Computed values

crystal & symmetry & system & theory & remark & result & experiment \\
\hline
Al2TaW & P4/mmm & - & PBEsol+SOC & - & DOS near EF (about ±0.2 eV) 0.627 states/eV per atom; average band velocity magnitude at EF 4.413 10⁵ m/s & - \\
AlYN2 & P3m1 & - & HSE06@PBE & - & computed electronic band gap 2.90 eV & - \\
GaSc2N3 & P-3m1 & - & BLYP & - & computed minimum direct energy gap 2.065 eV & - \\
Mo3Ta & P4/mmm & - & r²SCAN & - & E_form -0.13 eV atom⁻¹ & - \\
MoWC & I-4m2 & - & r²SCAN & - & E_form -0.06 eV atom⁻¹ & - \\
LaNi2P2 & I4/mmm & - & LAK & doubtful: it includes the strain energy of another functional's geometry & E_form -0.93 eV atom⁻¹ & - \\
BiLa2 & I4/mmm & - & r²SCAN & - & E_form -0.92 eV atom⁻¹ & - \\
TaSiAs & P4/nmm & - & GGA-PBEsol & - & cell volume per atom 15.8 Å³ per atom & volume 16.03 Å³/atom (diffraction) \\
cubic boron phosphide & - & +1.6% axial strain in the [001] direction & GW (G0W0 from PBE) & - & computed electronic band gap 1.80 eV & unstrained BP (F-43m): band gap 2.0 eV (298 K) \\
GaAs (gallium(III) arsenide) & - & -1.2% axial strain in the [110] direction & rSCAN & - & strain energy Es 1.333 meV/atom; axial stress under uniaxial loading (tensile positive) -1.515 GPa & - \\
ordered MgTe0.25Se0.75 & Cm & - & vdW-DF-C09 & doubtful: it includes the strain energy of another functional's geometry & E_form -1.16 eV atom⁻¹ & - \\
CuIrMoW & Pmm2 & - & LDA & - & DOS near EF (about ±0.2 eV) 0.662 states/eV per atom; average band velocity magnitude at EF 4.142 10⁵ m/s & - \\